DFT results

ZrCoSi (space group P4/nmm), point defect As_{Si}, 1 out of 8 | r2SCAN | lattice constant a 3.741 Å | lattice constant c 6.403 Å | mean distance from the doped site to its 4 nearest neighbours 2.401 Å | change in volume per atom 0.237 %
InAl₄P₃Sb₂ (space group Cm), point defect Sn_{Sb} (site 2 of 2), 1 out of 6 | r2SCAN | lattice constant a 13.60 Å | lattice constant b 4.066 Å | lattice constant c 10.18 Å | mean distance from the doped site to its 4 nearest neighbours 2.666 Å | change in volume per atom 0.019 %
YPd₃AuB (space group P6/mmm), point defect Lu_{Y} (18-fold site), 1 out of 6 | r2SCAN | substitution energy 0.18 eV
CaAgCuSi₂, slab cut parallel to the (100) plane, thickness ~8 Å, Pd replacing the outermost Ag atoms | r2SCAN | density of states within about 0.2 eV of the Fermi level 0.479 states/eV per atom
YAgZrS₄ (space group Imma), neutral point defect Vac_{Y}, 28-atom supercell, elemental reference states | rMS-RPBEl (remark: doubtful: it includes the strain energy of another functional's geometry) | defect formation energy 8.60 eV
CsPO₃ (space group Pnma), neutral point defect Vac_{O} (2-fold site), 40-atom supercell, elemental reference states | SCAN+rVV10 (remark: doubtful: it includes the strain energy of another functional's geometry) | defect formation energy 4.34 eV
K2NaYCl6 (space group R-3) | WC (remark: doubtful) | mean electron mass 1.84 electron masses
ordered LaP₀.₈Sb₀.₂ (space group C2/m) | PBEsol | density of states within about 0.4 eV of the Fermi level 0.220 states/eV per atom
YCoRuGe2 (space group I-4m2), (100) surface, 4.0 Å film | r2SCAN (remark: doubtful: it includes the strain energy of another functional's geometry) | surface energy 1.68 J/m²
TiTa₂Ru₄Al, slab cut parallel to the (110) plane, thickness ~9 Å, Ag replacing the outermost Al atoms | LDA | computed band gap 0.00 eV
MnNi2 (space group I41/amd) | HSE06 (remark: doubtful: it includes the strain energy of another functional's geometry) | energy of formation -0.16 eV per atom
InGa₅AsSb₅ (space group P3m1), neutral point defect Sb_{Ga} (site 5 of 5), 36-atom supercell, elemental reference states | TM (remark: doubtful: it includes the strain energy of another functional's geometry) | defect formation energy 1.69 eV
(001)-oriented Ba₄PoI₄ surface (space group C2/m), film thickness 10.4 Å | r2SCAN | mean distance to the nearest neighbour 3.443 Å | distance between the film's outermost nuclei 8.420 Å | shortest distance between two atoms 3.365 Å
Sc3Pd4Ag (space group R-3m), neutral Pd vacancy (next to 3 Ag, 6 Pd and 5 Sc), 32-atom cell | PBEsol | density of states within about 0.4 eV of the Fermi level 0.595 states/eV per atom
AuCu2 (space group P63/mmc), neutral Cu vacancy (12-fold site), 36-atom cell, Cu-rich | HSE06 (remark: doubtful: it includes the strain energy of another functional's geometry) | defect formation energy 0.28 eV
ordered Ba₀.₅Ca₀.₅O (space group P4/mmm) | rigid-ion Morse (force field) | elastic Debye temperature 354.7 K
CaLa₂Ir (space group R3m), point defect Y_{La} (site 1 of 2), 1 out of 14 | PBEsol | lattice constant a 4.148 Å | lattice constant c 28.42 Å | mean distance from the doped site to its 3 nearest neighbours 2.775 Å | change in volume per atom -0.834 %
(0001)-oriented Au₂Ga₂Sb surface (space group P6₃/mmc), film thickness 12.8 Å | r2SCAN | density of states within about 0.2 eV of the Fermi level 0.315 states/eV per atom
Y3Te2Se (space group I4/mmm), (001) surface, 9.1 Å film | LDA | density of states within about 0.2 eV of the Fermi level 0.449 states/eV per atom
LaYO₃ (space group P6/mmm) | r2SCAN+D3(BJ)-ATM | computed widest gap near the Fermi level 2.236 eV | computed gap between filled and empty levels 2.236 eV
Cs2LiCoC6N6 (space group Fm-3m), neutral N vacancy, 32-atom cell | r2SCAN | mean outward shift of the defect site's first shell of neighbours -0.020 Å | largest shift of a host atom 0.115 Å
Fe₅Ga₂Si (space group I4/mmm), point defect Al_{Si}, 1 out of 4 | vdW-DF2 | density of states within about 0.4 eV of the Fermi level 0.838 states/eV per atom | spin polarisation near the Fermi level 14.32 % | net spin moment of the cell 8.874 μB | largest spin moment on one atom 1.943 μB
LaAg9Zn3 (space group P-1), neutral Zn-on-Ag antisite (14-fold site), 26-atom cell | PBEsol | density of states within about 0.4 eV of the Fermi level 0.407 states/eV per atom
(112̄0)-oriented MgZn₃SSe₃ surface (space group P3m1), film thickness 6.0 Å | HSEsol | computed band gap 3.42 eV
sillimanite (Al2SiO5) (space group Pnma), Cu substituting for Al (6-fold site), 1 in 8 | HSE06 | computed widest gap near the Fermi level 3.797 eV | computed gap between filled and empty levels 2.525 eV | net spin moment of the cell 2 μB | largest spin moment on one atom 1.181 μB [experiment: undoped Al2SiO5 (Pnma): band gap = 9.1 eV (single crystal, XPS valence edge plus core-level electron energy loss onset)]
Cu4As (space group I4/m) | PBEsol | volume 12.3 Å³ per atom
K5AuCl4 (space group C2/m), (010) surface, 4.4 Å film | PBEsol | ionization potential 5.12 eV
(101)-oriented Nb₂Ru₃Al surface (space group P4/mmm), film thickness 11.7 Å | PBEsol | density of states within about 0.2 eV of the Fermi level 0.645 states/eV per atom
(100)-oriented WRh surface (space group Pmma), film thickness 8.8 Å | PBEsol | computed band gap 0.00 eV [experiment: bulk WRh (phase not stated): band gap = 0 eV (a metal, no gap)]
Ti₂NAs (space group P6₃/mmc), point defect Pb_{Ti}, 1 out of 16 | r2SCAN+rVV10+SOC | substitution energy 7.22 eV
AgAu₇CuSn₂ (space group Cm) | PET-OMat-S (machine-learned potential) | energy of formation -0.06 eV per atom
(010)-oriented InSn₃Bi surface (space group P2₁/m), film thickness 6.0 Å | HISS+SOC | work function 4.04 eV